DFT results

Ti3Ni2Au3 (space group P-62m), Hg substituting for Au, 1 in 9 by r2SCAN meta-GGA → lattice parameter along the a axis 6.790 angstrom, lattice constant c 3.065 angstrom, ⟨dNN⟩ (dopant site, 12-fold coordination) 2.883 angstrom, change in average atomic volume 0.815 %
Cu3Pt12W (space group P4/mmm, tetragonal), Ni substitutional on Pt (NiPt) (site 5 of 5), Ni doping level: 4.17% by GGA-PBEsol → lattice parameter along the a axis 3.869 angstrom, lattice constant c 15.27 angstrom, ⟨dNN⟩ (dopant site, 12-fold coordination) 2.680 angstrom, change in average atomic volume -0.852 %
Ge4SeTe3 (space group P2/c, monoclinic) by r2SCAN meta-GGA → lattice parameter along the a axis 7.217 angstrom, length of lattice vector b 8.687 angstrom, lattice constant c 7.234 angstrom, mass density 5.872 g/cc, mean distance to the closest neighbouring atom 2.720 angstrom, cell angle beta (conventional cell) 110.3 deg
SnFeRuZr (space group P-43m, cubic) by HSE06 hybrid DFT → lattice parameter along the a axis 6.306 angstrom, mass density 9.718 g/cc, mean distance to the closest neighbouring atom 2.709 angstrom, mean Ru–neighbor distance (8 nearest neighbors) 2.751 angstrom
AuKRbAs (space group Ama2, orthorhombic), Cd substitutional on Au (CdAu), 1 out of 8 by r2SCAN meta-GGA → lattice parameter along the a axis 6.273 angstrom, length of lattice vector b 7.844 angstrom, lattice constant c 10.23 angstrom, ⟨dNN⟩ (dopant site, 2-fold coordination) 2.576 angstrom, change in average atomic volume 0.435 %
tetragonal HfO2 by HSE06 hybrid DFT → lattice parameter along the a axis 3.576 angstrom, lattice constant c 5.185 angstrom, mass density 10.54 g/cc, mean distance to the closest neighbouring atom 2.064 angstrom, minimum nearest-neighbour distance 2.064 angstrom [experiment: HfO2 (phase not stated): density = 10.108 g/cm³ (X-ray diffraction)]
K2HgSnSe4 (space group I-42m) by HSE06 hybrid DFT → lattice parameter along the a axis 8.190 angstrom, lattice constant c 7.060 angstrom, mass density 5.003 g/cc, mean distance to the closest neighbouring atom 2.795 angstrom, minimum nearest-neighbour distance 2.546 angstrom [experiment: a = 8.068, c = 6.95 Å (diffraction); K2HgSnSe4 (tetragonal): density = 5.237 g/cm³ (203 K, X-ray density)]
Co3Si (space group P63/mmc), W substituting for Co, 1 in 18 by r2SCAN meta-GGA → lattice parameter along the a axis 4.946 angstrom, lattice constant c 3.950 angstrom, ⟨dNN⟩ (dopant site, 12-fold coordination) 2.506 angstrom, change in average atomic volume 3.131 %
InZr3, (0001)-oriented film, ≈10-Å-thick layer by GGA-PBEsol → lattice parameter along the a axis 6.227 angstrom, mean distance to the closest neighbouring atom 3.034 angstrom, thickness excluding van der Waals radii 7.920 angstrom
CoFeAs (space group P31m, trigonal) by r2SCAN meta-GGA → lattice parameter along the a axis 6.018 angstrom, lattice constant c 3.577 angstrom
ZnLiKO2 (space group C2/m, monoclinic), Fe substitutional on Zn (FeZn), 1 out of 6 by r2SCAN meta-GGA → lattice parameter along the a axis 10.76 angstrom, length of lattice vector b 3.338 angstrom, lattice constant c 8.213 angstrom, ⟨dNN⟩ (dopant site, 4-fold coordination) 2.029 angstrom, change in average atomic volume 0.539 %
Pt2Nb (space group Immm, orthorhombic), Ga substitutional on Pt (GaPt), 1 out of 18 by r2SCAN meta-GGA → lattice parameter along the a axis 2.812 angstrom, length of lattice vector b 3.979 angstrom, lattice constant c 8.490 angstrom, ⟨dNN⟩ (dopant site, 12-fold coordination) 2.824 angstrom, change in average atomic volume 0.089 %
BiYLaTe (space group R3m, rhombohedral) by r2SCAN meta-GGA → lattice parameter along the a axis 4.535 angstrom, lattice constant c 22.21 angstrom
Al6PtRh5 (space group Cmmm, orthorhombic) by r2SCAN meta-GGA → lattice parameter along the a axis 4.136 angstrom, length of lattice vector b 12.40 angstrom, lattice constant c 6.279 angstrom
W3NbS5Te3 (space group P3m1, trigonal), Sb substitutional on Te (SbTe) (site 1 of 3), 1 out of 12 by r2SCAN+rVV10 → lattice parameter along the a axis 3.336 angstrom, lattice constant c 26.13 angstrom, ⟨dNN⟩ (dopant site, 3-fold coordination) 2.778 angstrom, change in average atomic volume 0.068 %
NbBiO4 (space group P-1, triclinic), Cu substitutional on Bi (CuBi) (7-fold site), 1 out of 4 by HSE06 hybrid DFT → lattice parameter along the a axis 5.478 angstrom, length of lattice vector b 7.613 angstrom, lattice constant c 8.062 angstrom, ⟨dNN⟩ (dopant site, 7-fold coordination) 2.316 angstrom, change in average atomic volume -0.533 %